compound & space group & system & method & remark & result & experiment \\
\hline
AgBC₄N₄ (silver tetracyanoborate) & P4̄3m, No. 215 & Zn-for-B substitution, 1 in every 4 substituted & r²SCAN & - & substitution energy 3.2 eV & - \\
Sr$_2$SeBr$_2$ & R$\bar{3}$m & two-dimensional structure, 3 ML & HSE06+D3 & - & mean distance to the nearest neighbour 3.058 Å; height between the outermost atoms 26.39 Å; mean spacing of the layers 9.825 Å & - \\
LuPb2 & I4/mmm & (101) surface, 3.6 Å film & r²SCAN & - & work function 4.1 eV & - \\
LaCu$_4$Al$_8$ & Immm & Va$_{Cu}$[0] center, supercell size: 26 atoms & LDA & - & density of states within about 0.4 eV of the Fermi level 0.287 states/eV per atom & - \\
HfZrO2Se2 & Pmm2 & neutral H interstitial, 24-atom cell & GGA-PBEsol & - & largest shift of a host atom 0.580 Å & - \\
CdGeN2 & I-42d & (110) surface, 8.6 Å film & HSE & - & electron affinity 4.2 eV & - \\
Ti$_3$Fe$_2$Ru$_4$Si$_3$ & Imm2 & - & GGA-PBEsol & - & shear modulus (Hill average) 140.2 GPa; Young's modulus (Hill average) 356.3 GPa; highest zone-centre vibration of the computed cell 383.1 cm⁻¹; energy of mixing from TiFe2Si and TiRu2Si in the Fm-3m structure 31.49 meV/atom; Poisson's ratio (Hill average) 0.271; longitudinal speed of sound in a polycrystal 7.360 km/s & - \\
α-MoB$_2$ & P6/mmm & Sb$_{Mo}$ center, on 1 of 18 sublattice sites & r2SCAN+D3(BJ)+SOC & - & density of states within about 0.4 eV of the Fermi level 0.448 states/eV per atom & - \\
InPO$_4$(100) slab & I$\bar{4}$ & 7.8 Å thick film & GGA-PBEsol & - & mean distance to the nearest neighbour 1.630 Å; distance between the film's outermost nuclei 5.588 Å; shortest distance between two atoms 1.532 Å & - \\
inverse spinel NiAl$_2$O$_4$ & Imma & - & MS1 & - & largest spin moment on one atom 1.668 μB & - \\
Ba2SrAg6 & P-31m & neutral C interstitial, 27-atom cell, from the pure elements & GGA-PBEsol & - & formation energy 3.3 eV & - \\
Ti$_3$Te$_4$ & - & thin (110)-oriented layer, around 7 angstroms thick, outermost tellurium swapped out for sulfur & TASK & doubtful & work function 4.4 eV & - \\
B2 CoAl & Pm$\bar{3}$m & Li$_{Co}$ center, on 1 of 16 sublattice sites & GGA-PBEsol & - & density of states within about 0.4 eV of the Fermi level 0.456 states/eV per atom & - \\
NiAs-type PdTe & - & I$_{Te}$ center, on 1 of 16 sublattice sites & GGA-PBEsol & - & substitution energy 0.4 eV & - \\
ordered GaTe$_{0.375}$Se$_{0.625}$ & - & two-dimensional structure & revTPSS & - & computed widest gap near the Fermi level 1.610 eV; computed gap between filled and empty levels 1.610 eV & - \\
gamma-ZrH(101) slab & P4$_2$/mmc & 10.8 Å thick film & WC & - & density of states within about 0.2 eV of the Fermi level 0.781 states/eV per atom & - \\
Zr$_4$CrZn$_3$(110) slab & P4/mmm & 4.6 Å thick film & LDA & doubtful: it includes the strain energy of another functional's geometry & surface energy 2.2 J/m2 & - \\
UAu2Al2 & Cmme & (110) surface, 4.3 Å film & HSE & not the ground state; doubtful: the result may have an error that comes from the set-up or the analysis & largest spin moment on one atom 2.733 μB & - \\
SrNiCu$_2$ & R3m & - & PET-OMat-S (machine-learned potential) & without LO-TO splitting & highest zone-center phonon frequency 247 cm-1 & - \\
MgAl$_2$O$_4$ & Cmcm & Pt$_{Mg}$ center, on 1 of 6 sublattice sites & HSE & - & lattice constant a 2.782 Å; lattice constant b 9.192 Å; lattice constant c 9.506 Å; mean distance from the doped site to its 6 nearest neighbours 2.229 Å; change in volume per atom 2.307 % & - \\
CuFeCl3Br & P1 & Mn substituting for Fe, 1 in 4 & r²SCAN & - & lattice constant a 5.580 Å; lattice constant b 5.627 Å; lattice constant c 6.407 Å; mean distance from the doped site to its 4 nearest neighbours 2.342 Å; change in volume per atom 1.328 % & - \\
Mn$_2$Pt$_6$Ni(001) slab & Fmmm & 17.4 Å thick film & HSE & not the ground state; doubtful & work function 5.0 eV & - \\
beta-FeSi$_2$ & - & - & HSE & - & computed widest gap near the Fermi level 1.637 eV; computed gap between filled and empty levels 1.637 eV & band gap = 0.81 eV (beta (orthorhombic), single crystal, 4 K, optical transmission) \\
PdZrMoSe$_6$ & Cm & two-dimensional structure, 1-layer slab & MS1 & doubtful: it includes the strain energy of another functional's geometry & formation energy -0.7 eV/atom & - \\
Mo$_3$Pb & Pm$\bar{3}$n & - & TM & - & computed band gap 0.0 eV & - \\
Hf$_3$S$_2$Se$_3$Te & Cm & two-dimensional structure, 2 ML & optB86b-vdW & - & ionization energy 5.2 eV & - \\
Te$_2$O$_3$F$_2$ & P$\bar{1}$ & two-dimensional structure, 2 ML & HISS+SOC & - & electron affinity 3.1 eV & - \\
ZrAgAl(11$\bar{2}$0) slab & P$\bar{6}$m2 & 9.0 Å thick film & r²SCAN & - & work function 4.3 eV & - \\
Ba$_6$Pt$_2$PdAu & R3 & Pd$_{i}$[0] center, supercell size: 30 atoms & r²SCAN & - & largest shift of a host atom 0.178 Å & - \\
Ca$_2$AsH(100) slab & P4/nmm & 6.5 Å thick film & r2SCAN+D3(BJ) & - & surface energy 0.9 J/m2 & - \\
InMnF3 & Ama2 & (010) surface, 13.5 Å film & GGA-PBEsol & not the ground state & surface energy 0.1 J/m2 & - \\
Mg2Pd10AlGa3 & Amm2 & - & r²SCAN & - & formation energy -0.7 eV/atom & - \\